First-principles data

[DFT (r2SCAN)] MnFeIrAl in F-43m, cubic: V/N = 13 Å³/atom
[DFT (r2SCAN)] KPuO(AsO4) in C2/c: V/N = 16 Å³/atom
[DFT (r2SCAN)] NbNi12Sn3 in P4/mmm, tetragonal: V/N = 12 Å³/atom
[r2SCAN+U] Sr3Mn2IrO9 in P-3m1, trigonal: V/N = 12 Å³/atom
[r2SCAN+rVV10] Rb2Ag2USe4 in C2/m, monoclinic: V/N = 28 Å³/atom
[r2SCAN+U] Cr2PaNpO8 in C2, monoclinic: V/N = 12 Å³/atom
[r2SCAN+U+rVV10] Rb3Mn2I2Br5 in I4/mmm, tetragonal: V/N = 34 Å³/atom
[DFT (r2SCAN)] Ni4InSn6 in I-42m, tetragonal: V/N = 20 Å³/atom
[DFT (r2SCAN)] CaLaCu in Cmcm, orthorhombic: V/N = 31 Å³/atom
[DFT (r2SCAN)] Pd4Pt5Sn4 in I4/m: V/N = 17 Å³/atom
[DFT (r2SCAN)] HfTiNb in C2/m, monoclinic: V/N = 19 Å³/atom
[DFT (r2SCAN)] Ba2Mg4Zn3Al in P-4m2, tetragonal: V/N = 27 Å³/atom
[DFT (r2SCAN)] Sc3Au4Al2 in C2/m: V/N = 19 Å³/atom
[DFT (r2SCAN)] Y2Ir2Cu in Immm, orthorhombic: V/N = 20 Å³/atom
[DFT (r2SCAN)] BaAg2Zn in R3m, rhombohedral: V/N = 26 Å³/atom
[DFT (r2SCAN)] AgSc2S4 in Fd-3m: V/N = 22 Å³/atom
[r2SCAN+rVV10] C10H10Cl2O3 in P2_1, monoclinic: V/N = 10 Å³/atom
[r2SCAN+U] Li3VCl6 in C2, monoclinic: V/N = 20 Å³/atom
[r2SCAN+U] KCaUBr6 in P-31c: V/N = 38 Å³/atom
[DFT (r2SCAN)] ScNb2Al4 in I4/mmm, tetragonal: V/N = 18 Å³/atom
[DFT (r2SCAN)] WMo2 in P-1, triclinic: V/N = 16 Å³/atom
[DFT (r2SCAN)] Sc2Fe3Si5 in P4/mnc, tetragonal: V/N = 13 Å³/atom
[DFT (r2SCAN)] Ba2Cu4SnSb3 in P-4m2: V/N = 24 Å³/atom
[DFT (r2SCAN)] langbeinite-type Cs2Mg2W3O12: V/N = 17 Å³/atom; vs measured: volume = 16.94 Å³/atom (296 K, diffraction)